First-principles data

Rh, (111)-oriented film, thickness: approx. 11 Å by PBEsol => WF 5.31 eV
tetragonal Li₂GaPTe in P4/mmm, No. 123 by r2SCAN => near-Fermi-level density of states (DOS, window half-width ≈ 0.2 eV) 0.246 states/eV per atom
Pb2SeTe in R-3m, (11-20) surface, 9.0 Å film by LDA => theoretical energy gap 1.00 eV; vs measured: bulk PbSe0.5Te0.5 (alloy, Fm-3m): band gap 0.3 eV (300 K, optical gap)
Si(001) surface, 6.8-Å-thick slab passivated with hydrogen by HSE06 => ionization energy 5.77 eV
BiSbI₆, 2D sheet by LDA => electron affinity χ 4.06 eV
monoclinic Hf₆ZrN₇ (hafnium zirconium nitride) in C2/m, No. 12, Cl substitutional on N (site 1 of 4), x_Cl = 7.14% by PBE => near-Fermi-level density of states (DOS, window half-width ≈ 0.4 eV) 0.309 states/eV per atom
trigonal YInAlN₃ (yttrium indium aluminum nitride) in P3m1, No. 156, neutral Al vacancy defect, 24-atom cell, chemical potentials of the pure elements by PET-OMat-S (machine-learned potential) => formation energy 6.50 eV
Au9HgSn2 in C2, (100) surface, 8.7 Å film by PBE => average distance from each atom to its closest neighbor 2.804 Å, z_max − z_min of the slab's atomic positions 8.091 Å, shortest interatomic distance 2.729 Å
Zr2InC MAX phase in P63/mmc by PBEsol => near-Fermi-level density of states (DOS, window half-width ≈ 0.4 eV) 0.331 states/eV per atom
tetragonal HfZrO₄ (hafnium zirconium oxide) in P4̄m2, No. 115, Ta substitutional on Hf, site fraction 1/4 by PBE (remark: doubtful: it includes the strain energy of another functional's geometry) => energy of substitution 3.66 eV
InTeI in P21/c, sheet, 2 layers by PBE+D3(BJ) => electron affinity χ 4.16 eV
orthorhombic HfGeO₄ in Cmmm, No. 65, Bi substitutional on Ge, site fraction 1/4 by HSE06 => theoretical maximum bandgap in the neighbourhood of the Fermi energy 2.043 eV, theoretical energy gap between occupied and unoccupied states 0.000 eV
TiO2(B) in C2/m, (110) surface, 10.7 Å film by PBE => average distance from each atom to its closest neighbor 1.831 Å, z_max − z_min of the slab's atomic positions 9.843 Å, shortest interatomic distance 1.760 Å
hcp Zn by RPBE => near-Fermi-level density of states (DOS, window half-width ≈ 0.4 eV) 0.206 states/eV per atom
cubic CaF₂ by r2SCAN => theoretical direct band gap 8.293 eV; vs measured: smallest direct gap 12.1 eV (far-UV reflectance)
4Ha-NbSe₂, I substitutional on Se (site 2 of 4), site fraction 1/24 by PBE+D3(BJ) => energy of substitution -0.14 eV
Zn4S3O in P-43m by PBE => atomic volume 18.0 Å3/atom
tetragonal SrCu₂Ge₂ (strontium copper germanide) in I4/mmm, No. 139, (100) surface plane, film 8.4 angstroms in thickness by PBEsol => WF 3.98 eV
ZnCr2O4 in Fd-3m, neutral O vacancy, 28-atom cell by PBE0 (remark: not the ground state) => theoretical maximum bandgap in the neighbourhood of the Fermi energy 3.930 eV, theoretical energy gap between occupied and unoccupied states 3.930 eV, net spin magnetization integrated over the cell 24 Bohr magnetons, largest single-site spin moment (m_max) 2.950 Bohr magnetons
hexagonal Nb₃CN₂(112̄0) surface in P6̄m2, No. 187, film 6.0 angstroms in thickness by PBE => near-Fermi-level density of states (DOS, window half-width ≈ 0.2 eV) 0.612 states/eV per atom
orthorhombic intermetallic CuSn₄ in Ccce, No. 68 by PET-OMat-S (machine-learned potential) => atomic volume 25.0 Å3/atom
SbGaSe2Te in R3m, sheet, 2 layers by PBE+D3(BJ) (remark: doubtful) => WF 4.15 eV
B19 TiPd in Pmma, (110) surface, 9.6 Å film by r2SCAN (remark: doubtful: it includes the strain energy of another functional's geometry) => surface energy σ 1.90 J m⁻²
trigonal CoNi₂Si₆ (cobalt nickel silicide) in P3̄m1, No. 164 by PBE => formation energy from the elements -0.41 eV per atom
Bi₄SeTe₅, neutral Te vacancy defect (site 2 of 3) in a sheet, calculated in a cell of 20 atoms by PBEsol => geometric thickness (center to center of the outermost atoms) 7.450 Å, mean radial displacement of the defect's first coordination shell (positive outward) -0.077 Å, maximum host-atom displacement Δr_max 0.155 Å
rhombohedral Zr₃CN(0001) surface in R3̄, No. 148, film 21.1 angstroms in thickness by PBEsol => theoretical energy gap 0.00 eV
rhombohedral CdSnO₃ (cadmium tin oxide) in R32, No. 155, N substitutional on O (4-fold site), x_N = 16.7% by PBEsol => a-axis lattice constant 5.574 Å, c-axis lattice parameter 14.60 Å, average bond length at the dopant site (4 nearest neighbors) 2.172 Å, atomic volume change ΔΩ/Ω_0 1.111 %
monoclinic HfZrTi₂Si₈ (hafnium zirconium titanium silicide) in Cm, No. 8, vanadium substitutional on Ti, site fraction 1/4 by PBEsol => near-Fermi-level density of states (DOS, window half-width ≈ 0.4 eV) 0.352 states/eV per atom
tetragonal Ni₃IrGe₂Si₂ in I4mm, No. 107 by PBE => atomic volume 13.1 Å3/atom
SnCSi6 in R3m by LDA => near-Fermi-level density of states (DOS, window half-width ≈ 0.2 eV) 0.091 states/eV per atom
intermetallic CoPdNi, (112̄0)-oriented film, ~8 Å thick, outermost Pd replaced by Pt by PBEsol => average distance from each atom to its closest neighbor 2.404 Å, geometric thickness (center to center of the outermost atoms) 6.655 Å, substituent–host NN distance in the slab 2.581 Å
CSi3 in Pm, Al substituting for Si (site 9 of 9), 1 in 18 by LDA (remark: doubtful: it includes the strain energy of another functional's geometry) => energy of substitution -0.59 eV